## intermetallic AuZr2 [I4/mmm, #139], lattice fixed to that of CuZr2
r²SCAN results
remark: doubtful
D(E) averaged from about 0.2 eV below to about 0.2 eV above EF: 0.420 states/eV per atom

## Y2ScInN4 (yttrium scandium indium nitride) [Pmmm, #47]
TPSS results
calculated VBM–CBM gap: 0.69 eV

## GaAgSeTe [Cc, #9], +2.4% (001) biaxial strain
GGA-PBEsol results
atomic volume: 27.3 Å^3/atom

## ScBi2FeO6 (scandium bismuth iron oxide) [R3, #146]
SevenNet-l3i5 (machine-learned potential) results
bulk modulus K: 104 GPa

## brookite (titanium(IV) oxide), ε_biax = +2.4% in the (001) plane, all other strains zero
GFN1-xTB (tight binding) results
calculated VBM–CBM gap: 2.06 eV
experiment: unstrained TiO2 (brookite, Pbca): band gap = 2.96 eV

## manganese(IV) oxide [P42nm, #102], -3% (001) biaxial strain
GGA-PBE results
remark: doubtful
energy difference ΔE with respect to the unstrained lattice: 21.36 meV/atom

## PbCd2S3 (lead cadmium sulfide) [Cmmm, #65]
GGA-PBEsol results
atomic volume: 24.4 Å^3/atom

## simple cubic elemental bismuth
r2SCAN+D4 results
D(E) averaged from about 0.2 eV below to about 0.2 eV above EF: 0.509 states/eV per atom
Fermi velocity averaged over the Fermi surface: 17.92 10⁵ m/s

## indium(II) selenide, isolated sheet, biaxially strained in plane by -0.75%
HSE06@PBE results
calculated lowest direct band-gap energy E_dir: 2.217 eV

## scandium orthoaluminate [R3m, #160]
GGA-PBE results
remark: without LO-TO splitting
highest optical phonon frequency at Γ: 652 cm^-1

## Sc3GaP4 (scandium gallium phosphide) [Cm, #8]
GGA-PBEsol results
density ρ: 2.836 g/cc
mean nearest-neighbor separation: 2.455 Å
lattice parameter a: 13.62 Å
b lattice parameter: 4.001 Å
lattice parameter c: 7.158 Å
angle β between the conventional lattice vectors a and c: 99.51 deg

## Si2CGe [I-42d, #122], -1% (001) biaxial strain
LDA results
remark: doubtful
hole conductivity effective mass (directional harmonic mean): 0.448 m_e

## α-KHF2 [I4/mcm], +0.75% uniaxial strain along [110]
MACE-MPA-0+D3(BJ) (machine-learned potential) results
energy difference ΔE with respect to the unstrained lattice: 0.150 meV/atom
σ (uniaxial, tension positive): 0.461 GPa

## MgZnO2 [Pmc21], +1.6% uniaxial strain along [100]
rigid-ion Morse (force field) results
lowest zone-center optical phonon frequency (negative if imaginary): 100.7 cm^-1

## SrCaO2 (strontium calcium oxide) [R-3m, #166]
GGA-PBE results
elastic modulus C13: 51.75 GPa
elastic modulus C33: 186.9 GPa
elastic modulus C44: 65.89 GPa
VRH Poisson's ratio: 0.224
speed of sound (longitudinal, polycrystalline): 6.597 km/s
transverse acoustic velocity vT in polycrystalline form: 3.937 km/s

## intermetallic RuCoPtCu [P4mm, #99]
GGA-PBE results
calculated VBM–CBM gap: 0.00 eV

## Ti2NbCN2 [Amm2], -1% biaxial strain in the (100) plane
GGA-PBEsol results
D(E) averaged from about 0.4 eV below to about 0.4 eV above EF: 0.361 states/eV per atom
energy difference ΔE with respect to the unstrained lattice: 5.009 meV/atom
mean in-plane stress (negative in compression): -8.041 GPa

## Ta5C6 (tantalum carbide) [P63/mcm, #193]
PET-OMat-S (machine-learned potential) results
enthalpy of formation: -0.23 eV atom⁻¹

## intermetallic Ag2Al3 [P-3m1, #164]
GGA-PBE results
atomic volume: 18.2 Å^3/atom

## Pb2SnNbO6 (lead tin niobium oxide) [P4/mmm, #123], under 9 GPa pressure
PET-OMat-S (machine-learned potential) results
atomic volume: 13.4 Å^3/atom

## Ni2GeSi [Pmc21, #26], +3% strain applied along the [100] axis
GGA-PBEsol results
D(E) averaged from about 0.2 eV below to about 0.2 eV above EF: 0.257 states/eV per atom
energy difference ΔE with respect to the unstrained lattice: 3.295 meV/atom
σ (uniaxial, tension positive): 2.958 GPa

## SnCs2Br2I4 [Imm2, #44], +0.8% strain applied along the [001] axis
LAK results
calculated lowest direct band-gap energy E_dir: 0.913 eV
experiment: SnCs2Br2I4 (alloy, Fm-3m): optical gap = 1.4 eV (film, UV-vis-NIR absorption edge)

## Hf3Zr2N5 (hafnium zirconium nitride) [C2/m, #12]
r²SCAN results
enthalpy of formation: -2.00 eV atom⁻¹

## Pb5Cl2Br8 [P4/n]
GGA-PBEsol results
density ρ: 6.584 g/cc
mean nearest-neighbor separation: 3.027 Å
lattice parameter a: 11.29 Å
lattice parameter c: 6.908 Å
average nearest-neighbor distance at the 8-coordinate Pb site: 3.104 Å